Simulation summary

Crystal & Space group & experiment & Theory & V/N [Å³/atom] \\
\hline
Ti₃La₂O₉ & P3̄m1 & - & r2SCAN meta-GGA & 12 \\
Al₂ZnNi₃ & P3̄m1 & - & r2SCAN meta-GGA & 12 \\
MnLu₂Si₄ & Amm2 & - & r2SCAN meta-GGA & 17 \\
Y₃C₆S₂ & P3̄m1 & - & r2SCAN meta-GGA & 14 \\
CoFeZr₂Sb₂ & I4̄2d & - & GGA-PBE & 19 \\
PbPt₃K₂ & P6₃/mmc & - & r2SCAN meta-GGA & 22 \\
ZnLaCsTe₃ & Cmcm & volume 37.97 Å³/atom (153 K, diffraction) & r2SCAN meta-GGA & 40 \\
V₃As₄O₁₅ & Cm & - & r2SCAN+U & 13 \\